Calculated properties

crystal	space group	case	measured	functional	remark	result
columbium (Nb)	-	at 16 GPa	Nb (Im-3m) at ambient pressure: volume = 17.98 Å³/atom (diffraction)	DFT (PBEsol)	-	average volume per atom 16.2 Å3/atom
tetragonal Fe2Co3Ni3	P4mm	-	-	RPBE	doubtful: it includes the strain energy of another functional's geometry	formation energy -0.01 eV/atom